- gamma-vanadium dihydride: r2SCAN meta-GGA a 4.188 angstrom; vs measured: a = 4.271 Å (fcc)
- PbGaBO4 in Pnma, Ge substituting for Ga, 1 in 4: r2SCAN meta-GGA a 6.866 angstrom, lattice constant b 5.896 angstrom, unit-cell edge length c 8.210 angstrom, avg. dopant–NN distance (6 neighbors) 1.917 angstrom, relative change in volume per atom -3.535 %
- CaBSi in P-6m2, C_B, doped with 25% carbon: r2SCAN meta-GGA a 3.489 angstrom, unit-cell edge length c 4.387 angstrom, avg. dopant–NN distance (3 neighbors) 1.985 angstrom, relative change in volume per atom -2.852 %
- Ba2CdTe3 in Pnma: r2SCAN meta-GGA a 9.938 angstrom, lattice constant b 4.794 angstrom, unit-cell edge length c 19.30 angstrom; vs measured: a = 9.841, b = 4.75, c = 19.101 Å (293 K, diffraction, on the paper's own axes)
- Cd4Hg2S3Se3 in Pmm2, Li_Cd (site 4 of 4), 1/8 substitution: r2SCAN meta-GGA a 4.228 angstrom, lattice constant b 4.249 angstrom, unit-cell edge length c 17.88 angstrom, avg. dopant–NN distance (4 neighbors) 2.450 angstrom, relative change in volume per atom -1.921 %
- TaWMo2S8 in Pm: r2SCAN+D3(BJ) a 5.572 angstrom, lattice constant b 3.215 angstrom, unit-cell edge length c 12.26 angstrom
- Sc4As3Te in Cmmm, Zr substituting for Sc (next to 5 As and 1 Te), 1 in 16: r2SCAN meta-GGA a 7.902 angstrom, lattice constant b 11.16 angstrom, unit-cell edge length c 3.928 angstrom, avg. dopant–NN distance (6 neighbors) 2.792 angstrom, relative change in volume per atom -0.110 %
- Sr5As3 in P6_3/mcm: r2SCAN meta-GGA a 9.016 angstrom, unit-cell edge length c 7.288 angstrom
- ZrNb2CrC4 in R3m: DFT (PBEsol) a 3.147 angstrom, unit-cell edge length c 30.05 angstrom, mass per unit volume 7.288 g cm⁻³, mean nearest-neighbor separation 2.182 angstrom, smallest interatomic separation 2.102 angstrom
- B4PAs2Sb in Cm, S_As (site 1 of 2), 1/12 substitution: r2SCAN meta-GGA a 11.29 angstrom, lattice constant b 3.417 angstrom, unit-cell edge length c 5.926 angstrom, avg. dopant–NN distance (4 neighbors) 2.051 angstrom, relative change in volume per atom -0.566 %
- Cd2Zn5S7 in R3m, N_S (site 5 of 7), 1/21 substitution: r2SCAN meta-GGA a 3.854 angstrom, unit-cell edge length c 67.37 angstrom, avg. dopant–NN distance (4 neighbors) 1.981 angstrom, relative change in volume per atom -2.377 %
- Ba2LaTaO6 in R-3, Ce substituting for Ba, 12.5% Ce: DFT (PBEsol) a 6.120 angstrom, unit-cell edge length c 14.55 angstrom, avg. dopant–NN distance (3 neighbors) 2.465 angstrom, relative change in volume per atom -0.759 %